hexagonal ScNi$_3$Ge$_2$ (P6$_3$/mmc, hexagonal) by r2SCAN => E$_{form}$ -0.54 eV atom⁻¹
orthorhombic LiBi$_3$O$_4$At$_2$ (Amm2, orthorhombic) by r2SCAN shifted to the HSE06 gap => refractive index at 589 nm for light polarized along a 2.92, index of refraction for b-polarized light (589 nm) 2.94, refractive index along the c axis at 589 nm 2.66
tetragonal TiNbSi$_2$As$_2$ (P4mm, tetragonal) by r2SCAN => Ti 3d orbital occupancy per atom 3.0, occupied Ti 3d band center relative to the Fermi level -1.98 eV, Nb 4d orbital occupancy per atom 4.4, occupied Nb 4d band center relative to the Fermi level -2.84 eV, Si 3p orbital occupancy per atom 2.8, As 4s orbital occupancy per atom 1.6
tetragonal Nb$_2$Co$_2$Ir (P4/mbm, tetragonal) by r2SCAN => ρλ product along the least favorable axis 26.1 ×10⁻¹⁶ Ω m²
Mn2S3 (C2/m) by r2SCAN => Mn 3d orbital occupancy per atom 5.2, occupied Mn 3d band center relative to the Fermi level -3.83 eV, S 3p orbital occupancy per atom 4.8, occupied S 3p band center relative to the Fermi level -3.66 eV
rhombohedral MgMn$_2$(BO$_3$)$_2$ (R3, rhombohedral) by r2SCAN+U shifted to the HSE06 gap => long-wavelength refractive index 1.76, optical dielectric constant 3.08, refractive index at 589 nm 1.78, long-wavelength birefringence 0.053, Δn at 589 nm 0.056, Abbe no. 51
cubic Cs$_2$NaZrCl$_6$ (Fm$\bar{3}$m, cubic) by r2SCAN+rVV10 => effective density of states for holes at room temperature 6.8e+20 cm^-3
cubic MgHfNiIr (F$\bar{4}$3m, cubic) by r2SCAN => ω$_p$ 5.59 eV, √⟨v_F²⟩ 6.04 ×10⁵ m/s, product of resistivity and mean free path 9.88 ×10⁻¹⁶ Ω m²
tetragonal RbMnCl$_2$F (P4/mmm, tetragonal) by r2SCAN+U => avg. Bader charge (Rb) 0.87 e, avg. Bader charge (Mn) 1.55 e, avg. Bader charge (Cl) -0.79 e, avg. Bader charge (F) -0.83 e
Rb2UCl4F2 (C2/m) by r2SCAN+U => energy separation between the spin-up and spin-down valence band maxima 1.76 eV, CBM offset between the two spin channels 0.66 eV
cubic TaMnRuIr (F$\bar{4}$3m, cubic) by r2SCAN => CIELAB lightness L* 78, CIELAB a* -3, CIELAB b* -3, CIELAB chroma C* 4
orthorhombic YCrB$_4$ (Pbam, orthorhombic) by r2SCAN => E$_{form}$ -0.70 eV atom⁻¹
hexagonal Zr$_5$Pb$_3$S (P6$_3$/mcm, hexagonal) by r2SCAN => 11 component of the elastic stiffness tensor in Voigt notation 213 GPa, 12 component of the elastic stiffness tensor in Voigt notation 82.5 GPa, 13 component of the elastic stiffness tensor in Voigt notation 61.9 GPa, 33 component of the elastic stiffness tensor in Voigt notation 190 GPa, 44 component of the elastic stiffness tensor in Voigt notation 60.3 GPa
Sc6Au2CO (Fm-3m) by r2SCAN => magnetic moment on the scandium atom 0.10 μ_B, magnetic moment on the gold atom 0.06 μ_B
monoclinic K$_2$Ce(NO$_3$)$_6$ (P2$_1$/c, monoclinic) by r2SCAN => 46 component of the elastic stiffness tensor in Voigt notation -0.4 GPa
RbAgPtCl6 (P312) by r2SCAN+rVV10 => shortest Pt–Cl distance 2.33 Å, shortest Ag–Cl distance 2.73 Å, shortest Rb–Cl distance 3.22 Å
monoclinic W$_2$Rh$_3$Pt$_3$ (Pm, monoclinic) by r2SCAN => D(E$_F$) 0.98 per eV per atom
tetragonal Fe$_2$Rh$_4$InAl (P4/mmm, tetragonal) by r2SCAN => shortest Fe–Rh distance 2.58 Å, shortest Rh–Al distance 2.58 Å, shortest Rh–In distance 2.70 Å
cubic ErPt$_3$ (Pm$\bar{3}$m, cubic) by r2SCAN => N(E$_F$) including spin-orbit coupling 0.74 per eV per atom
D019 Mg$_3$Sn by r2SCAN => D(E$_F$) 0.45 per eV per atom
orthorhombic LaRhSb (Pnma, orthorhombic) by r2SCAN => ρλ product along the least favorable axis 27.8 ×10⁻¹⁶ Ω m²
cubic CaAu$_3$Ga (Pa$\bar{3}$, cubic) by r2SCAN => interband part of Im ε(ω) at a photon energy of 3 eV 8.3, interband part of Im ε(ω) at a photon energy of 5 eV 5.3
orthorhombic Zr$_3$TaSi$_2$ (Fmm2, orthorhombic) by r2SCAN => avg. Bader charge (Zr) 1.09 e, avg. Bader charge (Ta) -0.16 e, avg. Bader charge (Si) -1.55 e
Hf4IrBi2 (I4/mcm) by r2SCAN => ρλ product along the least favorable axis 99.5 ×10⁻¹⁶ Ω m²
rhombohedral Sn$_4$GeTe$_5$ (R$\bar{3}$m, rhombohedral) by r2SCAN+rVV10 => shear modulus G 34.7 GPa, Young modulus 83.9 GPa, Poisson's ratio 0.21, density 6.44 g cm⁻³, modulus of hydrostatic compression 47.8 GPa, universal anisotropy 2.1; vs observed: Sn0.8Ge0.2Te (alloy, Fm-3m): bulk modulus = 36.89 GPa (diamond-anvil synchrotron X-ray diffraction at room temperature)
orthorhombic C$_4$H$_8$BrNO$_2$ (P2$_1$2$_1$2$_1$, orthorhombic) by r2SCAN+rVV10 => ΔE$_{hull}$ 165 meV per atom, cohesive energy 4.30 eV atom⁻¹, density 1.95 g cm⁻³
Cs2UNp2S6 (C2/m) by r2SCAN+rVV10 shifted to the HSE06 gap => calculated onset–gap separation (E$_{onset}$ − E$_{gap}$) 0.27 eV, direct absorption onset at α = 10 μm⁻¹ 1.87 eV, direct absorption coefficient at 589 nm 23 per μm, ideal solar cell efficiency η (thickness L = 0.5 μm, direct absorption) 22.7 %
Er3Ga5O12 (Ia-3d) by r2SCAN shifted to the HSE06 gap (remark: 4f levels left out) => long-wavelength refractive index 1.89, optical dielectric constant 3.57, refractive index at 589 nm 1.91, Abbe no. 50, direct absorption onset at α = 1 μm⁻¹ 5.34 eV, calculated onset–gap separation (E$_{onset}$ − E$_{gap}$) 0.02 eV
monoclinic Y$_2$Ta$_3$Si$_4$ (P2$_1$/c, monoclinic) by r2SCAN => free-carrier plasma energy without interband screening 2.57 eV, minimum unscreened plasma energy over polarizations 2.31 eV, lowest plasmon excitation energy 18.12 eV, fraction of incident sunlight absorbed by an opaque specimen 48 %, daylight transmittance of a 10 nm film 26 %, width of the hyperbolic region 0.00 eV
Y2MoC2 (P42/mnm) by r2SCAN => zz component of the Y electric-field-gradient tensor in its principal axis system -13.6 ×10²¹ V/m², EFG asymmetry parameter η at the Y site 0.05, zz component of the Mo electric-field-gradient tensor in its principal axis system -8.58 ×10²¹ V/m², EFG asymmetry parameter η at the Mo site 0.13, absolute value of the nuclear quadrupole coupling constant of molybdenum 4.57 MHz, maximum molybdenum nuclear quadrupole resonance (NQR) frequency 1.37 MHz
monoclinic Tl$_2$Cu(CO$_3$)$_2$ (P2$_1$/c, monoclinic) by r2SCAN => calculated direct gap E$_g$^dir 1.40 eV, calculated E$_g$^SOC 1.36 eV
Ag7Au4Sb (C2/m) by r2SCAN => D(E$_F$) 0.26 per eV per atom